PBE+D3(BJ) gives a sheet of ZrS2 (space group P-3m1) (3 layers) an ionization energy of 6.36 eV. In the lab, ZrS2 (P-3m1) shows an ionisation energy of 6.9 eV (single crystal, (001) face, photoemission threshold).
PBE gives a (0001) surface slab of aluminum nitride (ca. 15 Å thick, outermost aluminum exchanged for gallium) an ionization energy of 4.73 eV.
PBE gives a (110)-oriented surface of ordered Sc0.8Al0.2N (space group I4/mmm) (t_film = 4.5 Å) an ionization energy of 3.46 eV.
PBEsol predicts that a (001)-oriented surface of rock-salt silver chloride (space group Fm-3m) (t_film = 11.1 Å) has an ionization energy of 5.59 eV. When AgCl (Fm-3m) is measured, the ionisation energy is 6 eV (photoemission threshold).
LDA predicts that the (001) surface of CaMoO4 (space group I41/a) (11.1 Å film) has an ionization energy of 7.63 eV.
LDA gives an isolated sheet of Cu2WS2Se2 (space group Fmm2) (2-layer stack) (remark: doubtful) an ionization energy of 5.79 eV.
PBE+U gives the (001) surface of ZrTiO4 (space group P21) (10.3 Å film) an ionization energy of 4.13 eV.
r2SCAN gives a (010)-oriented surface of lanthanum tantalate (space group P2/c) (t_film = 11.3 Å) an ionization energy of 7.03 eV.